Simulation summary

We ran DD-RSH-CAM on S substituting for P in Rb2Mg3GeP4 [C222] (1 in 16) and found that its calculated widest gap near the Fermi level is 1.145 eV, its calculated gap between filled and empty levels is 1.145 eV, its net spin moment of the cell is 1 μB and its largest spin moment on one atom is 0.199 μB.

When a neutral Te-on-Pb antisite defect (Te_Pb) (site 2 of 2) in Pb₂TeO₅ [P-1] (supercell of 32 atoms) is calculated with DFT-HSE06, the calculated widest gap near the Fermi level is 2.876 eV and the calculated gap between filled and empty levels is 2.876 eV.

We ran DFT-PBEsol on a neutral Tl-on-Fr antisite defect (Tl_Fr) in Fr₂NaTlCl₆ [Fm-3m] (supercell of 40 atoms) and found that its calculated widest gap near the Fermi level is 2.134 eV and its calculated gap between filled and empty levels is 1.876 eV.

When a neutral S vacancy (4-fold site) in MnCr2S4 [P-1] (28-atom cell) is calculated with v2-sregTM, the calculated widest gap near the Fermi level is 0.217 eV and the calculated gap between filled and empty levels is 0.217 eV.

We ran HISS on GaAl4NAs4 [Cm] and found that its calculated widest gap near the Fermi level is 1.727 eV and its calculated gap between filled and empty levels is 1.727 eV.

Experiment gives undoped Sb2S3 (orthorhombic stibnite, Pnma) a band gap of 1.7 eV (single crystal, optical absorption). When B incorporated on the Sb sublattice (B_Sb) (3-fold site) in stibnite Sb₂S₃ [Pnma] (substitution level 1/24) is calculated with HSE06+D3(BJ), the calculated widest gap near the Fermi level is 1.902 eV and the calculated gap between filled and empty levels is 1.902 eV.

We ran r2SCAN+D3(BJ) on Zr₂Pt₃S₅Se₅ [P3m1] and found that its calculated widest gap near the Fermi level is 0.308 eV and its calculated gap between filled and empty levels is 0.308 eV.

We ran DFT-HSE06 on N substituting for O (site 1 of 2) in Rb4RhO5 [I4] (1 in 15) and found that its calculated widest gap near the Fermi level is 1.915 eV, its calculated gap between filled and empty levels is 1.915 eV, its net spin moment of the cell is 6 μB and its largest spin moment on one atom is 1.443 μB.